Compound & Symmetry & System & Method & Remark & Result & lab value \\
\hline
HfSnTe4 & P3m1 & - & rev-vdW-DF2 & - & density 7.034 g/cm³; mean distance to the nearest neighbour 2.928 Å; lattice constant a 4.027 Å; lattice constant c 13.57 Å; mean distance from the Hf site to its 6 nearest neighbours 2.902 Å & - \\
Janus SnSSe & P3m1 & - & MACE-MPA-0+D3(BJ) (machine-learned potential) & - & volume 24.0 Å³/atom & - \\
TaVO$_{5}$ & P2$_{1}$/m & pressure: 3 GPa & r2SCAN meta-GGA & - & longest distance from V to its first shell of neighbours 1.984 Å; change in volume -1.740 % & - \\
Ge$_{2}$PBr & - & nanosheet, biaxial strain ε$_{∥}$ = -2% & r2SCAN meta-GGA & - & electron affinity 4.17 eV & - \\
GeSi$_{2}$O$_{6}$ & C2 & under uniaxial strain of +2.4% in the [001] direction & MACE-MPA-0 (machine-learned potential) & - & volume 13.8 Å³/atom & - \\
wurtzite InN & - & pressure: 3 GPa & GGA-PBE & - & lattice constant a 3.546 Å; lattice constant c 5.730 Å; density 6.855 g/cm³; mean distance to the nearest neighbour 2.162 Å; mean distance from the N site to its 4 nearest neighbours 2.164 Å & InN (hexagonal, P63mc) at ambient pressure: density 6.88 g/cm³ (298 K); InN (wurtzite, P63mc) at ambient pressure: a = 3.54, c = 5.71 Å \\
Fe$_{3}$SeTe$_{2}$ & P4mm & - & PBE+D3(BJ) & - & density of states within about 0.4 eV of the Fermi level 0.724 states/eV per atom; spin polarisation near the Fermi level 4.93 %; largest spin moment on one atom 2.052 μB & - \\
Ru2PtNi & P2/m & on the lattice of Fe2PtNi & GGA-PBE & - & mean distance to the nearest neighbour 2.601 Å; mean distance from the Ru site to its 12 nearest neighbours 2.624 Å & - \\
PbGe$_{2}$Te$_{3}$ & P-3m1 & - & r2SCAN meta-GGA & - & computed band gap 0.59 eV & - \\
BaVI$_{6}$O$_{18}$ & P1 & - & PBE+U & - & largest spin moment on one atom 1.010 μB & - \\
wurtzite CdTe & P63mc & - & GW (G0W0 from PBE) & - & computed smallest direct gap 1.443 eV & CdTe (P63mc): band gap 1.47 eV (film, UV-Vis absorption) \\
BaVO$_{2}$S & Pmm2 & - & GGA-PBEsol & - & magnetic moment 0.16 μB/atom & - \\
monoclinic Cu$_{2}$GeS$_{3}$ & - & - & DFT-LDA & doubtful: the gap is so narrow that the bands may be crossed or inverted & computed smallest direct gap 0.156 eV & band gap 1.59 eV (exciton photoluminescence) \\
NaCl-type SrTe & - & ε$_{biax}$ = +1.6% in the (001) plane & GGA-PBEsol & - & hole mass (harmonic mean over directions) 0.335 m_e; energy relative to the unstrained cell 5.175 meV/atom; mean in-plane stress, positive in tension 1.358 GPa & - \\
InSc$_{3}$O$_{6}$ & Pm & - & r2SCAN meta-GGA & - & lattice constant a 5.966 Å; lattice constant b 3.448 Å; lattice constant c 6.451 Å; density 4.548 g/cm³; mean distance to the nearest neighbour 2.063 Å; β of the conventional cell 108.0 ° & - \\
Pb$_{2}$HfSnO$_{6}$ & P4/m & ε$_{biax}$ = -2.25% in the (001) plane & GGA-PBEsol & - & energy relative to the unstrained cell 13.23 meV/atom; mean in-plane stress, positive in tension -6.931 GPa & - \\
GaAlAsP$_{3}$ & P3m1 & - & GGA-PBEsol & - & density of states within about 0.2 eV of the Fermi level 0.174 states/eV per atom; shear modulus (Hill average) 30.30 GPa; Young's modulus (Hill average) 79.12 GPa; elastic constant C11 124.5 GPa; elastic constant C12 76.01 GPa; elastic constant C13 28.03 GPa & - \\
ordered In$_{0.5}$Ga$_{0.5}$N & P3m1 & - & GGA-PBEsol & doubtful: it includes the strain energy of another functional's geometry & formation energy -0.20 eV/atom & - \\
hexagonal diamond Si & P6$_{3}$/mmc & - & GGA-PBEsol & - & elastic Debye temperature 617.9 K & Si (phase not stated): Debye temperature 645 K (low temperature limit) \\
Mg$_{3}$CdS$_{3}$Se & Amm2 & - & GGA-PBE & - & lowest optical phonon at the zone centre (negative if imaginary) 50.08 cm⁻¹ & - \\
Ga$_{2}$AlN$_{3}$ & P3m1 & under uniaxial strain of +3% in the [11-20] direction & DFT-LDA & - & static dielectric constant 9.5 & - \\
Ru$_{3}$Ni$_{2}$ & P-3m1 & - & MACE-MPA-0 (machine-learned potential) & - & volume 13.9 Å³/atom & - \\
CoPt & Pm-3m & - & GGA-PBE & - & formation energy 0.06 eV/atom & CoPt (P4/mmm): formation enthalpy -26.8 kJ/mol, or -0.139 eV/atom (ordered) \\
cubic BaSnO$_{3}$ & Pm-3m & under uniaxial strain of +0.75% in the [110] direction & PET-OMat-S (machine-learned potential) & - & volume 14.8 Å³/atom & unstrained BaSnO3 (Pm-3m): volume 13.87 Å³/atom (diffraction) \\